With PBEsol, we obtain for CuAsN2 (space group Fdd2) (I-42d order) a volume of 11.1 Å³ per atom.
In the lab, unstrained Ag2HgSnSe4 (Pmn21) shows a volume of 27.13 Å³/atom (diffraction). With MACE-MPA-0 (machine-learned potential), we obtain for Ag2HgSnSe4 (space group Pmn21) (-1% uniaxial strain along [001]) a volume of 29.2 Å³ per atom.